[LC-ωPBE] HgZn2SeTe2 in No. 156, lattice fixed to that of PbZn2SeTe2: calculated band gap Eg = 4.1 eV
[r2SCAN] ferroelectric perovskite CdTiO3 in No. 33: atomic volume = 11 Å^3/atom; vs observed: volume = 11.03 Å³/atom (diffraction)
[WC] KNiO6I in No. 149, +2.4% axial strain along [0001] at fixed cross-section: calculated lowest direct band-gap energy E_dir = 1.342 eV
[r2SCAN+SOC] Co4NiAl3 in P4mm: magnetic moment = 0.7 μ_B/atom
[optB88-vdW] CSe2 in No. 136: bulk modulus = 7 GPa
[SevenNet-l3i5 (machine-learned potential)] BaBi2Sc2O7 in No. 155: atomic volume = 21 Å^3/atom
[r2SCAN+D3(BJ)] VZrPt2S8 in No. 156, at p = 1 GPa: (V − V0)/V0 = -2.614 %
[HSE06] Ti2CrCN2 in No. 42: magnetic moment = 0.0 μ_B/atom
[r2SCAN] VRuFeIn in No. 216, lattice fixed to that of TaRuFeIn (remark: doubtful: the cells may be in different spin or electronic states, so their differences needn't come from the stated change): DOS near EF (about ±0.2 eV) = 0.901 states/eV per atom, Voigt–Reuss–Hill shear modulus = 29.89 GPa, Young's modulus (Voigt–Reuss–Hill average) = 83.74 GPa, elastic stiffness c11 = 150.4 GPa, elastic stiffness c12 = 136.0 GPa, elastic stiffness c44 = 68.91 GPa
[PET-MAD-S 1.6 (machine-learned potential)] HfTiCu in P4/nmm: elastic stiffness c44 = 84.43 GPa, νH = 0.283, speed of sound (longitudinal, polycrystalline) = 4.454 km/s, aggregate shear-wave velocity VS = 2.449 km/s, θD from the mean sound velocity = 317.4 K
[r2SCAN+D3(BJ)] CuSnO2 in C2/m: largest local spin magnetic moment μ_spin = 0.621 Bohr magnetons
[r2SCAN+D3(BJ)] C8H10N2O3 in Cc (remark: without LO-TO splitting): top zone-centre optical mode = 3276 cm-1
[SevenNet-0 (machine-learned potential)] VFe6Ir in No. 123: bulk modulus = 192 GPa
[BEEF-vdW] GeBr2 in No. 164: bulk modulus = 14 GPa
[LAK] SrCaIrRh3 in No. 160: DOS near EF (about ±0.2 eV) = 0.914 states/eV per atom
[PBEsol] Si2CO6 in No. 5, +1% (001) biaxial strain: lattice parameter along the a axis = 7.645 Å, unit-cell parameter b = 4.891 Å, c-axis lattice parameter = 5.064 Å, volumetric mass density = 2.881 g/cc, mean nearest-neighbour distance = 1.489 Å, shortest center-to-vertex distance in the C coordination polyhedron = 1.390 Å
[PBEsol] B3AlP3As in No. 25: bulk modulus = 131 GPa
[vdW-DF2] WCo3 in No. 123: ΔEf = 0.1 eV per atom
[r2SCAN+D3(BJ)] C10H10Cl4N2Pt in No. 12: shortest center-to-vertex distance in the H coordination polyhedron = 1.031 Å, d_max from H to its first coordination shell = 1.082 Å
[LDA] C50H48N6S2 in P-1: calculated band gap Eg = 0.8 eV
[r2SCAN] LuNiSi in I41md: DOS near EF (about ±0.2 eV) = 0.578 states/eV per atom, Voigt–Reuss–Hill shear modulus = 56.74 GPa, Young's modulus (Voigt–Reuss–Hill average) = 147.7 GPa, elastic stiffness c11 = 190.3 GPa, elastic stiffness c12 = 68.51 GPa, elastic stiffness c13 = 97.61 GPa
[rev-vdW-DF2] Mo3SSe5 in No. 8, +1.5% biaxial strain parallel to (001), zero out-of-plane strain: directional harmonic mean hole mass ⟨1/mh*⟩⁻¹ = 0.960 m₀, strain energy = 3.119 meV/atom, mean in-plane stress σ∥ (positive = tensile) = 1.768 GPa
[PBEsol] W2Cu in No. 194: calculated band gap Eg = 0.0 eV
[r2SCAN+SOC] Zn6Te5Se in No. 12: DOS near EF (about ±0.4 eV) = 0.359 states/eV per atom